r2SCAN meta-GGA gives ordered Cd₀.₆Hg₀.₄S₀.₂Te₀.₈ (R3m, #160) a unit cell dimension a of 4.550 Å, a unit-cell parameter c of 55.68 Å, a ρ of 6.393 g/cm³ and a mean nearest-neighbour (NN) spacing of 2.755 Å.
r2SCAN+D3(BJ) gives HfZrSe2Te2 (P2/m) a unit cell dimension a of 6.580 Å, a lattice parameter b of 3.848 Å, a unit-cell parameter c of 6.701 Å, a ρ of 6.689 g/cm³, a mean nearest-neighbour (NN) spacing of 2.748 Å and a conventional unit cell angle β of 92.43 degrees.
r2SCAN meta-GGA gives K₂HSI (P2₁/m, #11) a unit cell dimension a of 6.899 Å, a lattice parameter b of 4.952 Å, a unit-cell parameter c of 9.344 Å, a ρ of 2.499 g/cm³, a mean nearest-neighbour (NN) spacing of 2.419 Å and a conventional unit cell angle β of 97.47 degrees.
HSE06 hybrid DFT predicts that Ca₆Sn₂O (Fm3̄m, #225) has a unit cell dimension a of 9.862 Å, a ρ of 3.420 g/cm³ and a mean nearest-neighbour (NN) spacing of 2.648 Å.
r2SCAN meta-GGA predicts that Sc₉Hf₂Zr (Immm, #71) (-1.5% uniaxial strain parallel to [010]) has a unit cell dimension a of 4.626 Å, a lattice parameter b of 8.904 Å, a unit-cell parameter c of 13.89 Å, a ρ of 4.951 g/cm³, a mean nearest-neighbour (NN) spacing of 3.203 Å and a min. Hf–1NN distance of 3.207 Å.
r2SCAN meta-GGA gives trirutile-type MgTa₂O₆ (ε_biax = +3% in the (001) plane) a unit cell dimension a of 4.866 Å, a unit-cell parameter c of 9.047 Å, a ρ of 7.476 g/cm³, a mean nearest-neighbour (NN) spacing of 1.994 Å, a min. O–1NN distance of 1.971 Å and a longest O bond length in the first coordination shell of 2.166 Å. As measured, unstrained MgTa2O6 (trirutile, P42/mnm) has a = 4.719, c = 9.2 Å.
HSE06 hybrid DFT predicts that AgCNS (Pnnm) (-1.5% biaxial strain in the (001) plane) has a unit cell dimension a of 7.093 Å, a lattice parameter b of 11.31 Å, a unit-cell parameter c of 4.318 Å, a ρ of 3.181 g/cm³, a mean nearest-neighbour (NN) spacing of 1.545 Å and a min. C–1NN distance of 1.158 Å. As measured, AgCNS (Pnnm) has a = 7.043, b = 11.219, c = 4.083 Å (diffraction, on the paper's own axes). As measured, unstrained AgCNS (C2/c) has a density of 3.746 g/cm³.
DFT (PBEsol) predicts that PdSe2 (Pbca) (-1% uniaxial strain along [100]) has a unit cell dimension a of 6.192 Å, a lattice parameter b of 6.088 Å, a unit-cell parameter c of 6.167 Å, a ρ of 7.553 g/cm³, a mean nearest-neighbour (NN) spacing of 2.482 Å and a min. Pd–1NN distance of 2.551 Å. In the lab, PdSe2 (Pbca) shows a = 5.72, b = 5.8, c = 7.67 Å (diffraction, on the paper's own axes). In the lab, unstrained PdSe2 (distorted pyrite-type orthorhombic, Pbca) shows a density of 6.77 g/cm³.